We ran DFT-PBEsol on K₃TaNb₂O₉ [Cm, no. 8] and found that its effective mass of electrons is 0.48 m0.
When Ruddlesden-Popper Sr₃Mo₂O₇ [I4/mmm, no. 139] is calculated with TPSS (remark: doubtful: it includes the strain energy of another functional's geometry), the formation energy from the elements is -2.49 eV/atom.
We ran PET-MAD-S 1.6 (machine-learned potential) on TaNb₃Si₃Ge [Pm, no. 6] (+2.4% [001] uniaxial strain) (remark: doubtful: it relaxed to a cell whose proportions differ from the given one's by over 8%) and found that its volume is 16.4 Å^3/atom.
When an atomically thin sheet of TiS₂ (constrained to the ZrS₂ lattice) is calculated with DFT-PBEsol, the EA is 5.74 eV.
When GeSi₂O₆ [C222, no. 21] (+1% biaxial strain parallel to (100)) is calculated with DFT (LDA) (remark: doubtful), the directionally averaged hole effective mass (harmonic mean) is 2.994 m0.
When InGaAl2P4 [P3m1] (-1.5% biaxial strain in the (0001) plane) is calculated with GFN1-xTB (tight binding), the volume is 22.3 Å^3/atom.
We ran r²SCAN+D4 on ordered In₀.₇₅Ga₀.₂₅As [R3m, no. 160] (constrained to the In₃GaP₄ lattice) and found that its calculated E_g^dir is 0.447 eV. In experiments on unstrained In0.75Ga0.25As (alloy, F-43m), the band gap is 0.57 eV (12 K, band-to-band photoluminescence peak).
We ran PBE+U on Rb₃Ni₂O₄ [Cc, no. 9] and found that its formation energy from the elements is -1.18 eV/atom.
When HfTaNbZrO8 [Cmm2] is calculated with PET-OMat-S (machine-learned potential), the bulk modulus K is 203 GPa.
We ran MACE-MPA-0 (machine-learned potential) on Y₃AlN₄ [C2/m, no. 12] and found that its formation energy from the elements is -1.40 eV/atom.
We ran PET-MAD-S 1.6 (machine-learned potential) on an atomically thin sheet of GeTe (isotropic in-plane strain of -3%) (remark: doubtful: it relaxed to a cell whose proportions differ from the given one's by over 8%) and found that its strain-induced change in total energy is 12.01 meV/atom and its mean in-plane 2D stress (positive = tensile) is -1.410 N/m.
We ran PW91 on an atomically thin sheet of HfTe₂ (isotropic in-plane strain of +2%) and found that its strain-induced change in total energy is 5.659 meV/atom and its mean in-plane 2D stress (positive = tensile) is 1.110 N/m.